Calculated properties

| crystal | space group | system | method | remark | result | expt. |
|---|---|---|---|---|---|---|
| GaAlLa2 | C2 | - | r2SCAN meta-GGA | - | mean atomic volume 28.8 Å3/atom | - |
| zinc cyanamide (ZnCN2) | I-42d | -0.5% axial strain in the [110] direction | DFT (PBEsol) | without LO-TO splitting | highest Γ-point phonon frequency 2091 cm⁻¹ | - |
| NaAlSe2 | I4/mcm | - | DFT (PBEsol) | - | mean high-frequency relative permittivity 5.891; polarization-averaged long-wavelength refractive index 2.427; optical anisotropy Δn (ne − no) 0.216 | - |
| OsBa2H6 | Fm-3m | - | HISS | - | mean atomic volume 14.3 Å3/atom | - |
| BaRaSe2 | Pmmn | 2 + 2 superlattice | GAM | - | orientationally averaged effective hole mass (harmonic average) 0.523 m₀ | - |
| Ga4NAs2Sb | I-42m | pressure: 0.5 GPa | r2SCAN meta-GGA | - | mean atomic volume 20.3 Å3/atom | - |
| HfCd6O8 | Fm-3m | - | optB88-vdW | - | mean atomic volume 14.2 Å3/atom | - |
| TiHfN2O | I4mm | - | MS0 | doubtful | CBM effective mass 0.36 m₀ | - |
| MnSn4 | Im-3m | - | r2SCAN meta-GGA | - | average DOS within approximately ±0.2 eV of the Fermi level 0.428 states/eV per atom; electron spin polarization in an energy window around EF 21.41 %; G_VRH 26.80 GPa; Hill-averaged Young's modulus 68.92 GPa; second-order elastic constant C11 90.69 GPa; second-order elastic constant C12 35.18 GPa | - |
| Zn3Hg2STe4 | R3m | using the Cd2Zn3STe4 cell parameters | HISS | - | computed energy band gap 0.80 eV | - |
| In4Co | I4/mmm | - | DFT (PBEsol) | - | average DOS within approximately ±0.4 eV of the Fermi level 0.790 states/eV per atom; maximum zone-centre vibrational frequency of the computational cell 206.0 cm⁻¹ | - |
| Tl2SnSe2O8 | R-3m | - | DFT (PBEsol) | - | formation energy from the elements -0.87 eV atom⁻¹ | - |
| Zn2AuTi | Fm-3m | - | HSE06 hybrid DFT | - | computed energy band gap 0.00 eV | - |
| NaCs2AsBr6 | Fm-3m | using the Cs2NaInBr6 cell parameters | MS-B86bl | - | computed direct gap Eg,dir 2.913 eV | - |
| InAl3Sb2As2 | R3m | on the lattice of InGa3Sb2As2 | PET-OMAD-S (machine-learned potential) | without LO-TO splitting | highest Γ-point phonon frequency 357 cm⁻¹ | - |
| Ni2HfB2 | I4/mmm | - | rVV10 | - | formation energy from the elements -0.58 eV atom⁻¹ | - |
| CrAl4 | Im-3m | - | HISS | - | G_VRH 75.78 GPa; Hill-averaged Young's modulus 183.0 GPa; second-order elastic constant C11 239.2 GPa; second-order elastic constant C12 36.85 GPa; second-order elastic constant C44 62.36 GPa; maximum zone-centre vibrational frequency of the computational cell 431.8 cm⁻¹ | - |
| Zn2HgMg2Se5 | R3m | +2% axial strain in the [11-20] direction | HSE06 hybrid DFT | - | mean strain normal to the load axis -0.641 % | - |
| nickel germanide (NiGe) | P4/nmm | -3% biaxial strain parallel to (110) | rVV10 | - | mean atomic volume 13.2 Å3/atom | unstrained NiGe (Pnma): volume 13.40 Å³/atom (diffraction) |
| InGa2AlSb3As | Amm2 | - | r2SCAN meta-GGA | - | maximum zone-centre vibrational frequency of the computational cell 335.2 cm⁻¹; formation energy referenced to the Amm2 phases of InGa2AlSb4 and InGa2AlAs4 11.79 meV/atom | - |
| Sc4InGaN2 | P-6m2 | - | DFT (PBEsol) | - | second-order elastic constant C33 218.2 GPa; second-order elastic constant C44 70.13 GPa; νH 0.223; vL (polycrystal) 6.501 km/s; transverse wave speed cT in a polycrystalline solid 3.884 km/s; elastic-constant Debye temperature TD 507.2 K | - |
| ScYSrTe4 | P2/m | +1.6% biaxial strain parallel to (001) | PET-OMAD-S (machine-learned potential) | - | lowest optical-branch frequency at the BZ center (negative for an imaginary mode) 45.52 cm⁻¹ | - |
| RuSi | Cmcm | - | WC | - | average DOS within approximately ±0.2 eV of the Fermi level 0.759 states/eV per atom; avg. Fermi velocity vF 4.239 10⁵ m/s | - |
| Y2SH4 | R-3m | - | DFT-LDA | - | orientationally averaged effective hole mass (harmonic average) 0.075 m₀; G_VRH 69.37 GPa; Hill-averaged Young's modulus 168.9 GPa; second-order elastic constant C11 219.8 GPa; second-order elastic constant C12 56.66 GPa | - |